{"formula": "tetragonal Sr₄SiAs₄", "sg": "#121", "xc": "r²SCAN+rVV10", "calculated band gap [eV]": 1.01}
{"formula": "α-BiB3O6", "sg": "C2", "xc": "DD-RSH-CAM with spin-orbit coupling", "calculated band gap [eV]": 6.68, "expt.": "band gap 4.55 eV (single crystal)"}
{"formula": "LiNbO3-type zinc metastannate", "xc": "HSE06", "calculated band gap [eV]": 3.15, "expt.": "band gap 3.4 eV"}
{"formula": "cubic ZnNi₂Ti", "sg": "#225", "xc": "r2SCAN", "calculated band gap [eV]": 0.00}
{"formula": "tetragonal LuSeF", "sg": "#129", "xc": "HSE06", "calculated band gap [eV]": 1.96}
{"formula": "orthorhombic TlLiC₄", "sg": "#71", "xc": "r²SCAN+rVV10", "calculated band gap [eV]": 0.00}
{"formula": "cubic ordered Na₁.₅Li₁.₅AlF₆", "sg": "#230", "xc": "HSE06", "calculated band gap [eV]": 9.72}
{"formula": "trigonal copper(II) sulfide", "sg": "#164", "xc": "r²SCAN+rVV10", "calculated band gap [eV]": 0.00}
{"formula": "monoclinic ordered Hf₀.₅Zr₀.₅Se₁.₅S₁.₅", "sg": "#6", "xc": "HSE06", "calculated band gap [eV]": 1.18}
{"formula": "Mg4Ru3B5", "sg": "C2", "xc": "r2SCAN", "calculated band gap [eV]": 0.00}
{"formula": "PdPtSn2Se2", "sg": "P21", "xc": "r²SCAN+rVV10", "calculated band gap [eV]": 0.19}
{"formula": "hexagonal SnAgZr", "sg": "#186", "xc": "r2SCAN", "calculated band gap [eV]": 0.00}
{"formula": "A15 SnZr₃", "xc": "PBEsol", "calculated band gap [eV]": 0.00, "expt.": "band gap 0 eV (A15, a metal, no gap)"}
{"formula": "tetragonal AgCsCl₃", "sg": "#139", "xc": "HSE06", "calculated band gap [eV]": 0.00}
{"formula": "ScMo2B6", "sg": "C2/m", "xc": "PBEsol", "calculated band gap [eV]": 0.00}
{"formula": "orthorhombic HgRb₂Se₂", "sg": "#55", "xc": "HSE06", "calculated band gap [eV]": 2.71}